First-principles data

delafossite CoO₂Pd (R3̄m, no. 166) / PET-OMat-S (machine-learned potential) (remark: without LO-TO splitting) / highest-frequency Γ mode without LO–TO splitting 684 cm^-1; vs experiment: highest zone-centre phonon = 730 cm⁻¹ (delafossite, single crystal)
tetragonal Ba₂NbO₄ (I4/mmm, no. 139) / MACE-MPA-0 (machine-learned potential) / single-crystal elastic constant C44 39.09 GPa / VRH Poisson's ratio 0.268 / isotropic aggregate VP 4.778 km s⁻¹ / transverse wave speed cT in a polycrystalline solid 2.689 km s⁻¹ / Debye temperature from elastic wave velocities 346.5 K
monoclinic Se₂SnTe₂Zn₂ (P2, no. 3), under 2 GPa / N12 / mean atomic volume 27.1 A^3/atom
orthorhombic Mg₃O₈V₂ (Cmce, no. 64), (001)-plane biaxial strain: -0.5% / DFT-PBEsol / ΔE vs. the undeformed cell 0.389 meV atom⁻¹ / average in-plane stress (tensile positive) -1.130 GPa
PdRhIn2 (Fm-3m) / DFT-PBEsol / lowest optical phonon frequency at Γ (imaginary shown as negative) 105.3 cm^-1
monoclinic B₂BaMgS₆Sr (Cm, no. 8), (100)-plane biaxial strain: +1% / r2SCANh / theoretical minimum direct energy gap 2.744 eV
cubic Mo₃Ni (Pm3̄n, no. 223) / OFR2 / density of states within about 0.4 eV of the Fermi energy 1.074 states/eV per atom
orthorhombic Mg₄NiRh (Cmmm, no. 65), (010)-plane biaxial strain: -2% / hybrid DFT (HSE06) / mean atomic volume 16.4 A^3/atom
trigonal AlAs₃In₅N₃ (P3m1, no. 156) / PET-OMat-S (machine-learned potential) / bulk modulus B0 71 GPa
Ga2SeS (R3m), -1% uniaxial strain along [1-100] / SevenNet-l3i5+D3(BJ) (machine-learned potential) / lowest optical phonon frequency at Γ (imaginary shown as negative) 13.79 cm^-1
SrZnCuGe2 (I-4m2) / DFT-PBEsol / phonon-limited basal-plane resistivity at 300 K 15.24 μΩ cm / e-ph resistivity at 300 K (I ∥ c) 19.71 μΩ cm / dimensionless electron–phonon coupling λel-ph 0.348 / electronic MFP λe (T = 300 K) 12.06 nm
orthorhombic ordered Ba₀.₅Sr₁.₅CoPdN (Fmmm, no. 69) / DFT (r2SCAN) / lowest optical phonon frequency at Γ (imaginary shown as negative) -32.39 cm^-1
Hg5Cu (P4/mmm) / DFT-PBEsol / theoretical band gap Eg 0.00 eV
trigonal Bi₂O₆Sr (P3̄1m, no. 162), (101̄0)-plane biaxial strain: +1.5% / PET-MAD-S 1.6 (machine-learned potential) / mean atomic volume 16.3 A^3/atom; vs experiment: unstrained Bi2O6Sr (P-31m): volume = 15.77 Å³/atom (diffraction)
Cs2RuClBr5 (I4mm) / DFT (r2SCAN) (remark: without LO-TO splitting) / highest-frequency Γ mode without LO–TO splitting 298 cm^-1
monoclinic MnNi₂ (C2/m, no. 12) / DFT-PBEsol (remark: not the ground state) / bulk modulus B0 175 GPa
Mg4Cd2TeSe5 (P1) / PBEsol+D3 (remark: doubtful: it includes the strain energy of another functional's geometry) / energy relative to the composition-weighted average of Mg₂CdTe₃ and Mg₂CdSe₃ in their Cc forms 9.367 meV atom⁻¹
monoclinic AsAu₂O₈P (C2, no. 5) / DFT (r2SCAN) / lowest optical phonon frequency at Γ (imaginary shown as negative) 90.47 cm^-1 / relative permittivity εr (electronic contribution, averaged over directions) 3.933 / n∞ (orientational average) 1.983
Ni6Ga4AlSi (I4/mmm) / vdW-DF2 (remark: doubtful: it includes the strain energy of another functional's geometry) / formation energy per atom -0.08 eV atom⁻¹
tetragonal Al₃CoNiRu (P4mm, no. 99) / PET-OMat-S (machine-learned potential) (remark: without LO-TO splitting) / highest-frequency Γ mode without LO–TO splitting 368 cm^-1
tetragonal GaO₂SeY (P4mm, no. 99) / HISS / theoretical band gap Eg 2.73 eV
tetragonal In₂Lu₃YZn₂ (I4mm, no. 107) / hybrid DFT (HSE06) / density of states within about 0.4 eV of the Fermi energy 0.477 states/eV per atom / Hill-averaged shear modulus GH 37.72 GPa / E_VRH 94.64 GPa / max. Γ phonon freq. (computed cell) 172.1 cm^-1 / energy relative to the composition-weighted average of Y₂ZnIn and Lu₂ZnIn in their P4/mmm forms -0.077 meV atom⁻¹ / VRH Poisson's ratio 0.254
rhombohedral ordered PbS₀.₆Se₀.₄ (R3̄m, no. 166), -1.5% strain applied along the [0001] axis / SevenNet-l3i5 (machine-learned potential) / mean atomic volume 28.2 A^3/atom
rhombohedral CdSe (R3m, no. 160), in the CdS lattice / DFT-PBEsol (remark: without LO-TO splitting) / highest-frequency Γ mode without LO–TO splitting 234 cm^-1